Simulation summary

[PET-OMat-S (machine-learned potential)] TaNbMoP3 in P3m1: shear modulus (Hill average) = 124.3 GPa, Young's modulus (Hill average) = 307.6 GPa, elastic constant C11 = 284.5 GPa, elastic constant C12 = 111.2 GPa, elastic constant C13 = 141.1 GPa, elastic constant C33 = 450.8 GPa
[PET-OMAD-S (machine-learned potential)] fluorite-type SrCl₂ in Fm3̄m, no. 225: shear modulus (Hill average) = 14.50 GPa, Young's modulus (Hill average) = 38.43 GPa, elastic constant C11 = 70.65 GPa, elastic constant C12 = 19.53 GPa, elastic constant C44 = 9.74 GPa, Poisson's ratio (Hill average) = 0.325; vs observed: shear modulus = 14.34 GPa (fluorite, 300 K, Hill average of single-crystal constants, pulse ultrasonic elastic constants), C11 = 68 GPa (fluorite, single crystal, 300 K, ultrasonic), C12 = 17.3 GPa (195 K, ultrasonic pulse echo), C44 = 9.72 GPa, Poisson's ratio = 0.313 (fluorite, single crystal, 300 K, isotropic Hill average from single-crystal elastic constants, ultrasonic pulse)
[DFT-LDA] rock-salt LiCl: shear modulus (Hill average) = 27.64 GPa, Young's modulus (Hill average) = 67.74 GPa, elastic constant C11 = 76.89 GPa, elastic constant C12 = 23.20 GPa, elastic constant C44 = 28.18 GPa, Poisson's ratio (Hill average) = 0.225; vs observed: shear modulus = 19.3 GPa, Young's modulus = 47.97 GPa (NaCl structure, polycrystal, 298 K, Voigt-Reuss-Hill average of single-crystal constants, from single-crystal elastic constants), C11 = 49.4 GPa (rock-salt, single crystal, 298 K), C12 = 22.8 GPa (single crystal, 300 K), C44 = 24.95 GPa (single crystal, 300 K), Poisson's ratio = 0.245 (298 K)
[PET-OMAD-S (machine-learned potential)] 3R-CuScO₂: shear modulus (Hill average) = 31.97 GPa, Young's modulus (Hill average) = 89.24 GPa, elastic constant C11 = 202.5 GPa, elastic constant C12 = 77.65 GPa, elastic constant C13 = 102.8 GPa, elastic constant C33 = 378.9 GPa
[PET-OMAD-S (machine-learned potential)] Li1 Na3 Te2 in Pn3̄m, no. 224: shear modulus (Hill average) = 8.38 GPa, Young's modulus (Hill average) = 22.18 GPa, highest zone-centre vibration of the computed cell = 238.1 cm⁻¹, energy of mixing from Li2Te and Na2Te in the Fm-3m structure = 33.84 meV/atom, Poisson's ratio (Hill average) = 0.323, longitudinal speed of sound in a polycrystal = 3.226 km/s
[GGA-PBEsol] rock-salt NaF in Fm-3m, at 6 GPa: shear modulus (Hill average) = 39.69 GPa, Young's modulus (Hill average) = 101.6 GPa, elastic constant C11 = 168.4 GPa, elastic constant C12 = 30.85 GPa, elastic constant C44 = 27.00 GPa; vs observed: NaF (Fm-3m) at ambient pressure: Young's modulus = 76 GPa, C11 = 97.1 GPa (300 K), C44 = 28 GPa (300 K); NaF (NaCl type, Fm-3m) at ambient pressure: C12 = 23.8 GPa (single crystal, 300 K); NaF (rocksalt, Fm-3m) at ambient pressure: shear modulus = 31 GPa
[PET-OMAD-S (machine-learned potential)] Ba1 Cd1 in R3̄m, no. 166: shear modulus (Hill average) = 13.04 GPa, Young's modulus (Hill average) = 32.96 GPa, elastic constant C11 = 43.27 GPa, elastic constant C12 = 14.65 GPa, elastic constant C13 = 11.81 GPa, elastic constant C33 = 46.22 GPa
[PET-OMat-S (machine-learned potential)] Nowotny–Juza LiCdN: shear modulus (Hill average) = 19.46 GPa, Young's modulus (Hill average) = 55.01 GPa, elastic constant C11 = 194.3 GPa, elastic constant C12 = 61.55 GPa, elastic constant C44 = 5.68 GPa, Poisson's ratio (Hill average) = 0.413
[PET-OMAD-S (machine-learned potential)] Al3 W2 in I4/mmm, no. 139: shear modulus (Hill average) = 40.14 GPa, Young's modulus (Hill average) = 111.0 GPa, elastic constant C11 = 176.4 GPa, elastic constant C12 = 175.8 GPa, elastic constant C13 = 110.4 GPa, elastic constant C33 = 276.2 GPa
[GGA-PBEsol] Mg1 O1 in Fm3̄m, no. 225, at 3 GPa: shear modulus (Hill average) = 131.8 GPa, Young's modulus (Hill average) = 314.2 GPa, elastic constant C11 = 318.9 GPa, elastic constant C12 = 95.18 GPa, elastic constant C44 = 147.2 GPa; vs observed: Mg1 O1 (Fm-3m) at ambient pressure: shear modulus = 130.8 GPa, Young's modulus = 303.4 GPa (ceramic), C12 = 94 GPa; Mg1 O1 (periclase, Fm-3m) at ambient pressure: C11 = 294 GPa (single crystal, 298 K, adiabatic), C44 = 156 GPa (single crystal)
[PET-OMAD-S (machine-learned potential)] beta-cristobalite-type GeO2 in I-42d: shear modulus (Hill average) = 20.02 GPa, Young's modulus (Hill average) = 47.94 GPa, elastic constant C11 = 59.43 GPa, elastic constant C12 = -5.25 GPa, elastic constant C13 = 21.57 GPa, elastic constant C33 = 45.58 GPa; vs observed: GeO2 (amorphous, vitreous): shear modulus = 18.1 GPa (298 K), Young's modulus = 43.3 GPa (298 K)
[PET-OMAD-S (machine-learned potential)] C1 Ti1 W1 in I4̄m2, no. 119: shear modulus (Hill average) = 89.68 GPa, Young's modulus (Hill average) = 235.2 GPa, elastic constant C11 = 451.6 GPa, elastic constant C12 = 145.2 GPa, elastic constant C13 = 138.0 GPa, elastic constant C33 = 230.0 GPa
[GGA-PBEsol] rock-salt RbBr: shear modulus (Hill average) = 6.95 GPa, Young's modulus (Hill average) = 17.88 GPa, elastic constant C11 = 33.53 GPa, elastic constant C12 = 4.16 GPa, elastic constant C44 = 3.99 GPa, highest zone-centre vibration of the computed cell = 89.72 cm⁻¹; vs observed: shear modulus = 6.5 GPa (polycrystal, 298 K), Young's modulus = 16.71 GPa (NaCl structure, polycrystal, 298 K, Voigt-Reuss-Hill average of single-crystal constants, from single-crystal elastic constants), C11 = 31.7 GPa (rock-salt, single crystal, 300 K), C12 = 4.672 GPa (300 K), C44 = 3.85 GPa (rock salt, single crystal)
[PET-OMAD-S (machine-learned potential)] HfZrN2 in P-6m2: shear modulus (Hill average) = 149.3 GPa, Young's modulus (Hill average) = 369.9 GPa, elastic constant C11 = 444.9 GPa, elastic constant C12 = 148.9 GPa, elastic constant C13 = 119.5 GPa, elastic constant C33 = 458.2 GPa
[GGA-PBEsol] K2NiF6 in Fm-3m: shear modulus (Hill average) = 12.14 GPa, Young's modulus (Hill average) = 31.08 GPa, elastic constant C11 = 38.53 GPa, elastic constant C12 = 16.04 GPa, elastic constant C44 = 12.77 GPa
[PET-OMat-S (machine-learned potential)] rock-salt SnSb in Fm3̄m, no. 225: shear modulus (Hill average) = 25.27 GPa, Young's modulus (Hill average) = 64.57 GPa, elastic constant C11 = 124.5 GPa, elastic constant C12 = 10.39 GPa, elastic constant C44 = 13.60 GPa, Poisson's ratio (Hill average) = 0.278
[GGA-PBEsol] c-BN: shear modulus (Hill average) = 388.2 GPa, Young's modulus (Hill average) = 872.0 GPa, elastic constant C11 = 792.2 GPa, elastic constant C12 = 182.2 GPa, elastic constant C44 = 456.2 GPa; vs observed: shear modulus = 405 GPa (cubic, polycrystal, 298 K, binderless sintered, grain size 2-12 um), Young's modulus = 850 GPa (cubic, polycrystal, bulk, 100 nm indent depth, nanoindentation), C11 = 820 GPa (cubic (c-BN)), C12 = 190 GPa (cubic, 298 K), C44 = 480 GPa
[PET-OMAD-S (machine-learned potential)] antifluorite K₂S: shear modulus (Hill average) = 10.64 GPa, Young's modulus (Hill average) = 26.96 GPa, elastic constant C11 = 35.65 GPa, elastic constant C12 = 11.15 GPa, elastic constant C44 = 9.68 GPa, Poisson's ratio (Hill average) = 0.267
[PET-OMat-S (machine-learned potential)] N4 Nb3 Ta1 in P6̄m2, no. 187: shear modulus (Hill average) = 177.0 GPa, Young's modulus (Hill average) = 450.8 GPa, elastic constant C11 = 555.9 GPa, elastic constant C12 = 233.1 GPa, elastic constant C13 = 197.2 GPa, elastic constant C33 = 614.6 GPa
[PET-OMAD-S (machine-learned potential)] Cd1 Mg1 S3 Zn1 in P3m1, no. 156: shear modulus (Hill average) = 20.20 GPa, Young's modulus (Hill average) = 54.67 GPa, elastic constant C11 = 92.55 GPa, elastic constant C12 = 45.82 GPa, elastic constant C13 = 43.35 GPa, elastic constant C33 = 110.2 GPa
[GGA-PBEsol] La1 P4 Sc3 in Pm3̄m, no. 221: shear modulus (Hill average) = 55.82 GPa, Young's modulus (Hill average) = 138.6 GPa, highest zone-centre vibration of the computed cell = 360.8 cm⁻¹, energy of mixing from LaP and ScP in the Fm-3m structure = 155.9 meV/atom, Poisson's ratio (Hill average) = 0.241, longitudinal speed of sound in a polycrystal = 6.375 km/s
[PET-OMAD-S (machine-learned potential)] scheelite SrWO₄ in I4₁/a, no. 88: shear modulus (Hill average) = 30.27 GPa, Young's modulus (Hill average) = 79.33 GPa, elastic constant C11 = 117.0 GPa, elastic constant C12 = 64.11 GPa, elastic constant C13 = 42.90 GPa, elastic constant C33 = 100.8 GPa
[PET-OMat-S (machine-learned potential)] C2 Hf1 Mo1 V1 in R3m, no. 160: shear modulus (Hill average) = 116.1 GPa, Young's modulus (Hill average) = 296.2 GPa, elastic constant C11 = 403.3 GPa, elastic constant C12 = 109.0 GPa, elastic constant C13 = 138.9 GPa, elastic constant C33 = 398.4 GPa
[PET-OMAD-S (machine-learned potential)] Cr3Si-type Ti₃Pt: shear modulus (Hill average) = 74.34 GPa, Young's modulus (Hill average) = 191.6 GPa, elastic constant C11 = 247.3 GPa, elastic constant C12 = 103.1 GPa, elastic constant C44 = 75.87 GPa, Poisson's ratio (Hill average) = 0.289
[PET-OMAD-S (machine-learned potential)] Hf1 N2 Ti1 in P4/mmm, no. 123: shear modulus (Hill average) = 158.7 GPa, Young's modulus (Hill average) = 399.2 GPa, highest zone-centre vibration of the computed cell = 582.8 cm⁻¹, energy of mixing from TiN and HfN in the Fm-3m structure = 27.38 meV/atom, Poisson's ratio (Hill average) = 0.258, longitudinal speed of sound in a polycrystal = 6.937 km/s
[PET-OMAD-S (machine-learned potential)] Ba1 F6 Ti1 in R3̄m, no. 166: shear modulus (Hill average) = 23.95 GPa, Young's modulus (Hill average) = 62.54 GPa, elastic constant C11 = 92.36 GPa, elastic constant C12 = 40.36 GPa, elastic constant C13 = 26.68 GPa, elastic constant C33 = 110.2 GPa
[GGA-PBEsol] S1 Te1 Zn2 in P3m1, no. 156, -1% biaxial strain in the (0001) plane: shear modulus (Hill average) = 27.02 GPa, Young's modulus (Hill average) = 71.11 GPa, elastic constant C11 = 102.8 GPa, elastic constant C12 = 47.44 GPa, elastic constant C13 = 38.15 GPa
[GGA-PBE] NaCl-type SrSe: shear modulus (Hill average) = 27.15 GPa, Young's modulus (Hill average) = 66.79 GPa, elastic constant C11 = 93.14 GPa, elastic constant C12 = 15.32 GPa, elastic constant C44 = 21.26 GPa, Poisson's ratio (Hill average) = 0.230
[GGA-PBEsol] chalcopyrite CuGaSe2 in I-42d: shear modulus (Hill average) = 30.75 GPa, Young's modulus (Hill average) = 80.55 GPa, elastic constant C11 = 96.36 GPa, elastic constant C12 = 57.89 GPa, elastic constant C13 = 57.84 GPa, elastic constant C33 = 95.63 GPa
[DFT-LDA] LiF in Fm-3m: shear modulus (Hill average) = 62.28 GPa, Young's modulus (Hill average) = 150.8 GPa, elastic constant C11 = 159.4 GPa, elastic constant C12 = 50.57 GPa, elastic constant C44 = 68.15 GPa, Poisson's ratio (Hill average) = 0.211; vs observed: shear modulus = 48 GPa (cubic, 293 K, polycrystal average from single-crystal data), Young's modulus = 110 GPa, C11 = 113.97 GPa (NaCl type, single crystal, 298 K), C12 = 47.6 GPa (NaCl structure, single crystal, 298 K, adiabatic, ultrasonic), C44 = 63.5 GPa (NaCl structure, single crystal, 298 K, adiabatic, ultrasonic), Poisson's ratio = 0.225
[GGA-PBEsol] GaAl2N3 in P-3m1: shear modulus (Hill average) = 193.2 GPa, Young's modulus (Hill average) = 462.1 GPa, elastic constant C11 = 566.5 GPa, elastic constant C12 = 121.0 GPa, elastic constant C13 = 72.33 GPa
[GGA-PBEsol] Cd2 S1 Se1 in Cm, no. 8: shear modulus (Hill average) = 15.82 GPa, Young's modulus (Hill average) = 43.40 GPa, highest zone-centre vibration of the computed cell = 275.1 cm⁻¹, energy of mixing from CdSe and CdS in the P63mc structure = 6.147 meV/atom, Poisson's ratio (Hill average) = 0.372, longitudinal speed of sound in a polycrystal = 3.837 km/s